DFT results

compound & space group & case & lab value & functional & remark & result \\
\hline
Ba$_{2}$MnSe$_{4}$ & Fmmm, no. 69 & - & - & r2SCAN & not the ground state & unit-cell parameter a 7.014 Å; lattice parameter b 7.018 Å; length of lattice vector c 16.21 Å; ρ$_{calc}$ 5.372 g/cc; average nearest-neighbor distance ⟨d$_{NN}$⟩ 2.726 Å; minimum first-shell coordination distance d$_{min}$ of Mn 2.481 Å \\
Zr$_{2}$Co$_{2}$Cu & C2/c, no. 15 & - & - & r2SCAN & - & unit-cell parameter a 8.920 Å; lattice parameter b 4.901 Å; length of lattice vector c 7.316 Å; ρ$_{calc}$ 7.911 g/cc; average nearest-neighbor distance ⟨d$_{NN}$⟩ 2.418 Å; conventional unit cell angle β 107.2 degrees \\
Ti$_{5}$Ni$_{3}$Pd$_{3}$Al & Imm2, no. 44 & under an applied pressure of 12 GPa & - & r2SCAN & - & unit-cell parameter a 4.015 Å; lattice parameter b 11.80 Å; length of lattice vector c 6.754 Å; ρ$_{calc}$ 7.904 g/cc; average nearest-neighbor distance ⟨d$_{NN}$⟩ 2.530 Å; minimum first-shell coordination distance d$_{min}$ of Al 2.469 Å \\
Na$_{2}$PdCl$_{6}$ & R-3, no. 148 & - & - & rev-vdW-DF2 & - & unit-cell parameter a 6.721 Å; length of lattice vector c 16.09 Å; ρ$_{calc}$ 2.890 g/cc; average nearest-neighbor distance ⟨d$_{NN}$⟩ 2.451 Å \\
CoAuSn & I4/mmm & - & - & r2SCAN & - & unit-cell parameter a 4.056 Å; length of lattice vector c 12.45 Å; ρ$_{calc}$ 12.15 g/cc; average nearest-neighbor distance ⟨d$_{NN}$⟩ 2.657 Å; minimum first-shell coordination distance d$_{min}$ of Au 2.649 Å; maximum first-shell bond length around gold 2.868 Å \\
Ta6CrOsRu4 & Immm & at 6 GPa & - & r2SCAN & - & unit-cell parameter a 4.362 Å; lattice parameter b 6.364 Å; length of lattice vector c 13.15 Å; ρ$_{calc}$ 15.76 g/cc; average nearest-neighbor distance ⟨d$_{NN}$⟩ 2.670 Å; minimum first-shell coordination distance d$_{min}$ of Ru 2.678 Å \\
Mg$_{3}$BeN$_{2}$O & P4/mmm, no. 123 & - & - & r2SCAN & - & unit-cell parameter a 3.076 Å; length of lattice vector c 7.558 Å; ρ$_{calc}$ 2.923 g/cc; average nearest-neighbor distance ⟨d$_{NN}$⟩ 1.829 Å \\
cubic double perovskite Ba$_{2}$BiTaO$_{6}$ & - & - & - & HSE06 & - & unit-cell parameter a 8.592 Å; ρ$_{calc}$ 7.965 g/cc; average nearest-neighbor distance ⟨d$_{NN}$⟩ 2.228 Å \\
SnCd$_{3}$Se$_{4}$ & I4/mmm, no. 139 & - & - & r2SCAN & - & unit-cell parameter a 5.782 Å; length of lattice vector c 11.47 Å; ρ$_{calc}$ 6.681 g/cc; average nearest-neighbor distance ⟨d$_{NN}$⟩ 2.843 Å; minimum first-shell coordination distance d$_{min}$ of Cd 2.794 Å; maximum first-shell bond length around cadmium 2.892 Å \\
high-temperature tetragonal La$_{2}$NiO$_{4}$ & - & [001] axis strained uniaxially by +3% & unstrained La2NiO4 (Fmmm): density = 7.02 g/cm³ (powder, 298 K, from literature cell parameters, X-ray density); unstrained La2NiO4 (I4/mmm): a = 3.876, c = 12.683 Å (diffraction) & r2SCAN & not the ground state & unit-cell parameter a 3.848 Å; length of lattice vector c 12.86 Å; ρ$_{calc}$ 6.985 g/cc; average nearest-neighbor distance ⟨d$_{NN}$⟩ 2.160 Å; minimum first-shell coordination distance d$_{min}$ of Ni 1.924 Å; maximum first-shell bond length around nickel 1.924 Å \\
TaNbRu$_{3}$Co$_{3}$ & P-4m2, no. 115 & - & - & r2SCAN & - & unit-cell parameter a 3.768 Å; length of lattice vector c 7.440 Å; ρ$_{calc}$ 11.85 g/cc; average nearest-neighbor distance ⟨d$_{NN}$⟩ 2.625 Å \\
GaSb & Pa-3, no. 205 & +1.6% (111) biaxial strain & unstrained GaSb (zincblende, F-43m): density = 5610 kg/m³ (298 K) & r2SCAN & - & unit-cell parameter a 7.573 Å; ρ$_{calc}$ 5.859 g/cc; average nearest-neighbor distance ⟨d$_{NN}$⟩ 2.639 Å; minimum first-shell coordination distance d$_{min}$ of Ga 2.633 Å; maximum first-shell bond length around gallium 2.743 Å; out-of-plane strain ε$_{⊥}$ for the (111) orientation -0.831 % \\
W2Co3Ni3 & R32 & +1.5% biaxial strain in the (0001) plane & - & r2SCAN & - & unit-cell parameter a 6.801 Å; length of lattice vector c 7.083 Å; ρ$_{calc}$ 12.65 g/cc; average nearest-neighbor distance ⟨d$_{NN}$⟩ 2.368 Å; minimum first-shell coordination distance d$_{min}$ of Co 2.315 Å; maximum first-shell bond length around cobalt 2.556 Å \\
InAlS3 & Pm-3m & - & - & r2SCAN & - & unit-cell parameter a 4.650 Å; ρ$_{calc}$ 3.931 g/cc; average nearest-neighbor distance ⟨d$_{NN}$⟩ 2.517 Å \\
CrCo & Pnma, no. 62 & - & - & r2SCAN & - & unit-cell parameter a 4.295 Å; lattice parameter b 3.956 Å; length of lattice vector c 4.963 Å; ρ$_{calc}$ 8.738 g/cc; average nearest-neighbor distance ⟨d$_{NN}$⟩ 2.413 Å; minimum first-shell coordination distance d$_{min}$ of Cr 2.413 Å \\
RbSnTe$_{2}$ & I4/mcm, no. 140 & - & - & r2SCAN & - & unit-cell parameter a 8.938 Å; length of lattice vector c 7.540 Å; ρ$_{calc}$ 5.066 g/cc; average nearest-neighbor distance ⟨d$_{NN}$⟩ 3.153 Å \\